Computed values

LaLuO3 (P3m1)
functional: SevenNet-l3i5 (machine-learned potential)
mean atomic volume: 14.7 Å³ per atom

GeSiO4 (P21/c), -1% uniaxial strain along [001]
functional: PBE
mean atomic volume: 8.8 Å³ per atom

Ca2NiWO6 (P21/c)
functional: PBE+U
mean atomic volume: 11.9 Å³ per atom
expt.: volume = 11.50 Å³/atom (diffraction)

Zn2TiMnO6 (P4/mmm)
functional: PBE
mean atomic volume: 10.8 Å³ per atom

NbRu (P63/mmc)
functional: PBEsol
mean atomic volume: 17.3 Å³ per atom
expt.: NbRu (P4/mmm): volume = 15.88 Å³/atom (diffraction)

YLuAl2O6 (P-3m1)
functional: PBE
mean atomic volume: 11.6 Å³ per atom

ordered Hf0.5Ti0.5O2 (Pmmm)
functional: r2SCAN
mean atomic volume: 11.5 Å³ per atom

La5YO9 (P3m1)
functional: PBE
mean atomic volume: 16.1 Å³ per atom

Ga3PAsSb (P3m1)
functional: PET-MAD-S 1.6 (machine-learned potential)
mean atomic volume: 23.9 Å³ per atom

ordered W0.375Mo0.625N (P3m1), 6 GPa
functional: MACE-MPA-0 (machine-learned potential)
mean atomic volume: 9.8 Å³ per atom

R8 Si (R-3), -2% biaxial strain in the (0001) plane
functional: PBEsol
mean atomic volume: 17.6 Å³ per atom
expt.: unstrained Si (Fd-3m): volume = 20.02 Å³/atom (298 K, diffraction)

MnCoGeSi (P21), (001) biaxial strain, ε = +1%
functional: MACE-MPA-0 (machine-learned potential)
mean atomic volume: 12.1 Å³ per atom

ordered Cd0.5Zn0.5Se (P-4m2)
functional: LDA
mean atomic volume: 24.1 Å³ per atom

PX-phase PbTiO3, (001) biaxial strain, ε = +2.4%
functional: PBEsol
mean atomic volume: 15.0 Å³ per atom
expt.: unstrained PbTiO3 (I4/m): volume = 14.65 Å³/atom (293 K, diffraction)

Pb3Si5 (Pmm2), (001) biaxial strain, ε = +2%
functional: r²SCAN+rVV10
mean atomic volume: 27.0 Å³ per atom

Cd2ZnCl6 (C2/m)
functional: PBE+D3(BJ)
mean atomic volume: 23.9 Å³ per atom

MoPtS4 (P2/m)
functional: rev-vdW-DF2
mean atomic volume: 18.6 Å³ per atom

GdNi9In2 (P4/mbm)
functional: PBE+U
mean atomic volume: 13.7 Å³ per atom

SrFeCo4O7 (Cmc21)
functional: PBE+U
mean atomic volume: 12.4 Å³ per atom

PdNiAs (P-62m), uniaxial strain ∥ [11-20]: +1.2%
functional: optB88-vdW
mean atomic volume: 14.5 Å³ per atom

Ge2N2O (Cc), uniaxial strain ∥ [010]: -0.5%
functional: WC
mean atomic volume: 13.3 Å³ per atom
expt.: unstrained Ge2N2O (Cmc21): volume = 13.68 Å³/atom (diffraction)

Cd2SnO4 (Pbam)
functional: PBE
mean atomic volume: 13.2 Å³ per atom
expt.: volume = 12.51 Å³/atom (diffraction)

NaBiS2 (R-3m), 4.5 GPa
functional: PET-OMat-S+D3(BJ) (machine-learned potential)
mean atomic volume: 21.4 Å³ per atom

ordered Mo5Ge1.5Si1.5 (Fmm2), uniaxial strain ∥ [100]: -0.8%
functional: PBE
mean atomic volume: 14.7 Å³ per atom

LiBiV2O7 (C2), uniaxial strain ∥ [001]: +0.8%
functional: MACE-MPA-0 (machine-learned potential)
mean atomic volume: 14.8 Å³ per atom

LiNi2Tl (P63/mmc)
functional: SevenNet-l3i5 (machine-learned potential)
mean atomic volume: 15.1 Å³ per atom

AlB2N3 (Cmc21), at 12 GPa
functional: r2SCAN
mean atomic volume: 7.0 Å³ per atom

TiMoN (I-4m2)
functional: PET-MAD-S 1.6 (machine-learned potential)
mean atomic volume: 12.0 Å³ per atom

Mg2CoO3 (Immm)
functional: PBE+U
mean atomic volume: 9.6 Å³ per atom

CLYC (Cs2LiYCl6), 1.5 GPa
functional: r²SCAN+SOC
mean atomic volume: 27.3 Å³ per atom
expt.: Cs2LiYCl6 (Fm-3m) at ambient pressure: volume = 28.82 Å³/atom (diffraction)

brookite (TiO2)
functional: SevenNet-0 (machine-learned potential)
mean atomic volume: 11.1 Å³ per atom
expt.: volume = 10.72 Å³/atom (diffraction)

AlVO3 (Pm-3m)
functional: vdW-DF
mean atomic volume: 9.8 Å³ per atom